{"formula": "Si2CGe", "sg": "P3m1", "xc": "PBE", "DOS within ~0.2 eV of EF [states/eV per atom]": 0.244}
{"formula": "Cd2Hg2S3Se", "sg": "P3m1", "case": "-2% biaxial strain in the (10-10) plane", "xc": "PBE", "c-axis length [Å]": 13.63, "mass per unit volume [g cm⁻³]": 6.187, "average nearest-neighbor distance [Å]": 2.576, "minimum first-shell distance around Hg [Å]": 2.584, "d_max from Hg to its first coordination shell [Å]": 2.692, "strain along the (10-10) plane normal [%]": 2.184}
{"formula": "SnSeTe", "sg": "P6_3mc", "xc": "LDA", "DOS within ~0.2 eV of EF [states/eV per atom]": 0.561}
{"formula": "BiTeCl (bismuth tellurochloride)", "sg": "P6_3mc", "case": "+1% equibiaxial strain in (0001)", "xc": "revPBE+D3(BJ)", "calculated band gap [eV]": 1.10, "measured": "unstrained BiTeCl (polar hexagonal layered, P63mc): band gap 0.7 eV (optical spectroscopy)"}